Calculated properties

L12 VPd3, +1.5% strain applied along the [001] axis; PET-OMat-S (machine-learned potential); volume 14.9 Å³/atom; vs expt.: unstrained VPd3 (I4/mmm): volume = 14.34 Å³/atom (diffraction)
Nb4CoNi3Ge4 (I-42m); r2SCAN; volume 14.2 Å³/atom
sodium ferrate(V) (I4/mmm); PBEsol (remark: not the ground state); volume 13.0 Å³/atom
Cs2KYBr6 (Fm-3m), +2.4% (001) biaxial strain; PBEsol; volume 41.1 Å³/atom